formula  space group  system  theory  remark  computed electronic band gap [eV]  experiment
cubic molybdenum  Im-3m  -  vdW-DF-C09  -  0.00  band gap 0 eV (a metal, no gap)
hexagonal cuprous bromide  P63mc  on the lattice of CuCl  r2SCAN0  -  3.52  unstrained CuBr (zinc blende, F-43m): band gap 2.91 eV (300 K)
cubic LiNa3O2  Pn-3m  -  HSE06@PBE  -  3.97  -
zinc-blende boron phosphide  -  at 10 GPa  HSE06@PBE  -  1.89  BP (F-43m) at ambient pressure: band gap 2.1 eV
hexagonal sodium antimonide  -  +1% biaxial strain in the (0001) plane  r²SCAN  -  0.97  Na3Sb (hexagonal, Na3As type, P63/mmc): band gap 1.1 eV (n-type)
CaMg2Sb2  P-3m1  -  PBEsol+D3  -  0.71  -
tetragonal AlBN2  P-4m2  +3% biaxial strain in the (001) plane  GW (G0W0@PBE)  -  4.31  -
rock-salt potassium iodide  -  -  LDA  -  3.86  band gap 6.0 eV (rocksalt)
MgGeN2  P3m1  +1.6% biaxial strain in the (0001) plane  HSE  -  1.25  MgGeN2 (Pna21): band gap 4.28 eV (film, optical transmittance)
rock-salt strontium sulphide  -  at 4 GPa  GW (G0W0@PBE)  -  3.87  SrS (face-centred cubic, Fm-3m) at ambient pressure: band gap 4.3 eV
w-aluminum nitride  -  -1.2% biaxial strain in the (0001) plane  WC  -  4.47  unstrained AlN (wurtzite, P63mc): band gap 6.2 eV (298 K)
epsilon-FeSi  P213  -  HSE03  doubtful: the step to a band edge, which was taken from another method's bands, may not hold here  1.18  band gap 0.06 eV (B20, approximate value)
Ca2N  R-3m  at 2 GPa  GGA-PBEsol  -  0.00  -
cubic scandium(III) chloride  Pm-3m  -  HSE03  -  3.85  -
rock-salt barium monoxide  -  at 3 GPa  HSE06@PBE  -  3.19  BaO (cubic, Fm-3m) at ambient pressure: band gap 3.8 eV (300 K)
KTlO2  R-3m  -  PBE0@PBE  -  2.77  -
cubic Cl4LiNa3  Pm-3m  -  GGA-PBE  -  5.39  -
fergusonite LaNbO4  C2/c  -  PBE0@PBE  -  6.30  optical gap 4.35 eV (from a fit that allows for excitons, at an unstated temperature, by diffuse reflectance, on a powder)
lonsdaleite silicon  -  +2.4% uniaxial strain along [11-20], other dimensions held  GGA-PBE  -  0.20  unstrained Si (4H, P63/mmc): optical gap 1.2 eV (single crystal)
Ga2BP3  P3m1  -  GGA-PBE  -  0.73  -
YP  Fm-3m  on the lattice of LaP  MS2  doubtful: so small a gap may close between the k-points  0.04  unstrained YP (Fm-3m): band gap 1.0 eV
cubic ClCs4I3  Im-3m  -  HSE  -  5.04  -
tetragonal Al3As2InSb2  P-4m2  -  PBE0  -  2.26  -
tetragonal platinum monosulfide  -  -  HSEsol  -  1.60  optical gap 0.8 eV (298 K)